formula	space group	system	measured	method	remark	result
Ba2CrRuO6	Fm-3m, #225	-	-	r2SCAN+rVV10	-	net magnetic moment 0.00 μB/atom
Cu2SO4	Fddd	-	-	r2SCAN+rVV10	-	calculated band gap 1.56 eV
RbKSrWO5	C2/m	-	-	r2SCAN	-	formation energy -2.47 eV/atom
Li9Sn2Si	Pm, #6	-	-	derived from the RPA on formation and cohesion (on PBEsol's orbitals)	-	formation energy per Li atom by the RPA -0.49 eV
Na2FeTeO6	R3, #146	-	-	r2SCAN+U	the magnetic order is undecided	largest atomic moment 3.41 μB; magnetisation 0.38 T; lead of parallel spins over the best other order 0.0 meV per magnetic atom
YNiPb2	Cmcm	-	-	r2SCAN	-	net magnetic moment 0.00 μB/atom
Tl3Zn2F7	Cmmm	-	-	r2SCAN	-	density 7.73 g/cm³; energy above competing phases 9 meV/atom; cohesive energy 3.52 eV/atom
TbPtGe2	Immm, #71	-	volume = 19.27 Å³/atom (diffraction)	PBE	-	volume 19.8 Å³/atom
UBeSi	P63/mmc, #194	-	-	PBE	-	formation energy -0.22 eV/atom
K2BaOsO6	P21/c, #14	-	-	PBE	-	formation energy -1.66 eV/atom
NiMn2Cr2O8	C2/m, #12	-	-	r2SCAN	-	energy above competing phases 99 meV/atom
Rb2BiCl4	I4/mcm, #140	-	-	r2SCAN	-	formation energy -1.72 eV/atom
LiLuS2	R-3m, #166	-	-	PBEsol, at 300 K with vibrations	-	volume at 300 K with vibrations by PBEsol 19.13 Å³ per atom
RbFeO(SO4)	P21	-	-	r2SCAN	-	net magnetic moment 0.00 μB/atom
MnCoPt2	P4/mmm	-	-	r2SCAN	-	density 14.86 g/cm³; energy above competing phases 36 meV/atom; cohesive energy 5.26 eV/atom; states at Fermi level 0.38 per eV per atom
NaSnP	P63mc	-	-	rev-vdW-DF2	-	density 3.64 g/cm³; energy above competing phases 30 meV/atom
BaPbV2O6	I4mm, #107	-	-	r2SCAN	-	volume 13.6 Å³/atom
LaCuSi	P63/mmc, #194	-	-	PBEsol	-	density 6.16 g/cm³; states at Fermi level 0.38 per eV per atom
AgSrScTe3	Cmcm, #63	-	-	r2SCAN+rVV10	-	volume 28.8 Å³/atom
Ba5O(O2)4	I4mm, #107	-	-	r2SCAN	-	net magnetic moment 0.00 μB/atom
H3AsO4	P1, #1	without spin polarization	-	r2SCAN+rVV10	-	volume 9.1 Å³/atom
Ir4Si5	P21/m, #11	-	-	r2SCAN	-	formation energy -0.72 eV/atom
K2Te	P63/mmc	-	-	HSE06	-	calculated least direct gap 2.24 eV
GaCrV2O6	R3, #146	-	-	r2SCAN+U	-	calculated least direct gap 1.21 eV